Crystal; Symmetry; Case; measured; Method; Remark; Result
monoclinic gold indium antimonide Au3InSb; P2/m; uniaxial strain ε = -1.5% along [001]; -; vdW-DF-cx; -; density of states within about 0.2 eV of the Fermi level 0.353 states/eV per atom
hexagonal ordered W0.8Mo0.2N; P-6m2; uniaxial strain ε = -1% along [0001]; -; optB88-vdW; -; density of states within about 0.2 eV of the Fermi level 0.550 states/eV per atom
ZrWSe4; P2/m; -; -; GFN1-xTB (tight binding); "doubtful: it relaxed to a cell whose proportions differ from the given one's by over 8%; without LO-TO splitting"; highest zone-center phonon frequency 258 cm⁻¹
tin platinum sulfide SnPtS4; -; atomically thin sheet, isotropic in-plane strain of +1%; -; PW91; -; calculated band gap 1.3 eV
orthorhombic tantalum tungsten molybdenum phosphide TaWMoP3; Amm2; -; -; WC; -; density of states within about 0.2 eV of the Fermi level 0.417 states/eV per atom
trigonal ordered Hg0.5Mg0.5Se; P3m1; -; -; PBEsol; -; formation energy -0.7 eV per atom
Zr2TaMoSi4; Pmm2; on the lattice of Ti2TaMoSi4; -; AM05; -; density of states within about 0.2 eV of the Fermi level 0.423 states/eV per atom
trigonal ordered GaTe0.5Se0.5; P3m1; under biaxial strain of +0.8% in the (0001) plane; GaTe0.5Se0.5 (alloy, monoclinic, C2/m): band gap 1.8 eV (nanostructure, photoluminescence); PBE+D3(BJ); -; calculated smallest direct gap 0.209 eV